Compound & Symmetry & System & Method & Remark & Result & expt. \\
\hline
monoclinic PtPdS$_4$ & P2$_1$/c, monoclinic & - & r²SCAN+rVV10 & - & crystal density 6.077 g cm⁻³; avg. NN distance r$_{NN}$ 2.176 Å; a 5.454 Å; b 5.539 Å; c lattice constant 7.776 Å; conventional-cell β 91.46 deg & - \\
orthorhombic SrO$_3$ & Aea2, orthorhombic & under +1.5% shear between [100] and [010] & PBEsol & - & static dielectric constant κ 10.1 & - \\
tetragonal IrRh$_2$Pt & I4/mmm, tetragonal & - & AM05 & - & theoretical band-gap energy 0.00 eV & - \\
MoCo4Al3 & P4/mmm & - & vdW-DF-cx & - & density of states within about 0.2 eV of the Fermi energy 0.520 states/eV per atom; spin polarization near the Fermi level 55.20 %; maximum spin magnetic moment on a single atom 0.718 μB & - \\
MgCd5S2Te4 & P3m1 & - & PBEsol & - & lowest q = 0 optical phonon frequency ν$_{opt}$ (minus sign if imaginary) 19.05 cm⁻¹ & - \\
tetragonal ScHf$_4$ & I4/m, tetragonal & - & TM & - & theoretical band-gap energy 0.00 eV & - \\
La2AgSn & Fm-3m & - & r2SCAN & - & crystal density 7.088 g cm⁻³; avg. NN distance r$_{NN}$ 3.373 Å; a 7.790 Å; average La-site bond length (8 nearest neighbors) 3.373 Å & - \\
β′-molybdenum(VI) oxide & - & - & r2SCAN & - & a 7.191 Å; b 7.621 Å; c lattice constant 10.53 Å; crystal density 4.455 g cm⁻³; avg. NN distance r$_{NN}$ 1.764 Å; conventional-cell β 131.9 deg & a = 7.425 Å (neutron powder diffraction, on the paper's own axes); MoO3 (molybdite, orthorhombic, Pnma): density = 4.692 g/cm³ (294 K) \\
orthorhombic ditungsten nitride & Pmmn, orthorhombic & - & LDA & - & volume per atom 11.8 Å^3/atom & - \\
orthorhombic TiNiSi$_2$ & Pmn2$_1$, orthorhombic & - & HSE06 & - & density of states within about 0.2 eV of the Fermi energy 0.245 states/eV per atom & - \\
cubic Rh$_7$Ga & Fm-3m, cubic & keeping the Co$_7$Ga lattice & HSE06 & - & lowest q = 0 optical phonon frequency ν$_{opt}$ (minus sign if imaginary) 156.4 cm⁻¹ & - \\
hexagonal delafossite YCuO$_2$ & - & +1.6% biaxial strain parallel to (10-10) & HSE06 & - & theoretical band-gap energy 3.99 eV & unstrained YCuO2 (phase not stated): optical gap = 3.5 eV \\
K3YLu2Te6 & C2/m & - & r2SCAN & - & average ε$_∞$ 5.882; n$_{avg}$ (long-wavelength limit, mean over directions) 2.425 & - \\
tetragonal Co$_2$HfSi$_2$ & I4/mmm, tetragonal & - & LDA (VWN) & - & density of states within about 0.2 eV of the Fermi energy 0.528 states/eV per atom & - \\
tetragonal K$_2$CdSnS$_4$ & I-4, tetragonal & at p = 1 GPa & r2SCAN & - & lowest q = 0 optical phonon frequency ν$_{opt}$ (minus sign if imaginary) 57.24 cm⁻¹; average ε$_∞$ 4.290; n$_{avg}$ (long-wavelength limit, mean over directions) 2.071; linear birefringence (e-ray index minus o-ray index) -0.110 & - \\
Heusler TiCu$_2$Al & - & +2% equibiaxial strain in (110), other strain components zero & PBEsol & - & density of states within about 0.2 eV of the Fermi energy 0.441 states/eV per atom; ⟨v$_F$⟩ 4.808 10⁵ m/s; strain energy 11.08 meV per atom; half-trace of the in-plane stress tensor (compression negative) 6.385 GPa & - \\
Nb2Os & P-3m1 & - & HSE06 & - & elastic stiffness c33 408.8 GPa; elastic stiffness c44 151.2 GPa; ν$_{VRH}$ 0.295; polycrystalline P-wave velocity 5.819 km s⁻¹; polycrystalline shear wave velocity 3.139 km s⁻¹; elastic-constant Debye temperature T$_D$ 411.8 K & - \\
trigonal Ge$_2$Sn$_3$S$_7$Se$_3$ & P3m1, trigonal & - & LDA & doubtful: it includes the strain energy of another functional's geometry & E$_f$ -0.34 eV/atom & - \\
V2MoO8 & Cmm2 & +1% uniaxial strain along [001] & r2SCAN & - & theoretical E$_g$^dir 1.746 eV & - \\
TaAu2 & P6/mmm & - & HSE06 & - & volume per atom 17.1 Å^3/atom & - \\
monoclinic TaNbPt$_2$Au$_8$ & C2/m, monoclinic & - & HSE06 & - & density of states within about 0.4 eV of the Fermi energy 0.496 states/eV per atom & - \\
h-TiAl$_2$ & - & - & PBEsol & - & density of states within about 0.2 eV of the Fermi energy 0.444 states/eV per atom; directionally averaged bare plasma frequency 3.357 eV; direction-averaged ρλ 19.39 10⁻¹⁶ Ω m² & - \\
tetragonal CaIrMnSi$_2$ & I-4m2, tetragonal & - & HSE03 & without LO-TO splitting & top zone-centre optical mode 372 cm⁻¹ & - \\
tetragonal Sc$_2$HfInC & P4/mmm, tetragonal & +0.5% axial strain in the [110] direction & HISS+SOC & - & volume per atom 18.4 Å^3/atom & - \\
trigonal Ti$_2$Sn$_3$S$_4$Se$_6$ & P3m1, trigonal & - & HSE06+D3(BJ) & - & volume per atom 22.0 Å^3/atom & - \\
PtAu & P-3m1 & - & PBEsol & - & volume per atom 16.0 Å^3/atom & - \\
FeNbF6 & Fm-3m & -0.5% biaxial strain in the (001) plane & LDA & - & density of states within about 0.2 eV of the Fermi energy 0.534 states/eV per atom; spin polarization near the Fermi level -99.99 %; maximum spin magnetic moment on a single atom 3.528 μB; strain energy 0.586 meV per atom; half-trace of the in-plane stress tensor (compression negative) -1.294 GPa & - \\
triclinic MnAl$_2$S$_2$Se$_2$ & P1, triclinic & - & PBEsol & - & net magnetic moment μ 0.71 μB per atom & - \\
trigonal AlPbO$_3$ & P-31m, trigonal & - & MACE-MPA-0 (machine-learned potential) & - & bulk elastic modulus 29 GPa & - \\
trigonal Al$_2$BP$_3$ & P3m1, trigonal & -1.5% biaxial strain parallel to (0001) & r2SCAN & - & a 3.599 Å; c lattice constant 9.181 Å; crystal density 2.543 g cm⁻³; avg. NN distance r$_{NN}$ 2.159 Å; minimum distance from B to its nearest neighbors 1.973 Å; d$_{max}$ from B to its first coordination shell 2.168 Å & - \\
tetragonal Mg$_2$SnSiN$_4$ & I-42m, tetragonal & at p = 20 GPa & r2SCAN & without LO-TO splitting & top zone-centre optical mode 894 cm⁻¹ & - \\
tetragonal LaZr$_2$NbO$_8$ & I-4, tetragonal & - & PBEsol & doubtful: the cell is unstable against strain in DFT & elastic stiffness c11 268.9 GPa; elastic stiffness c12 95.35 GPa; elastic stiffness c13 99.09 GPa; elastic stiffness c33 248.2 GPa; elastic stiffness c44 20.78 GPa & - \\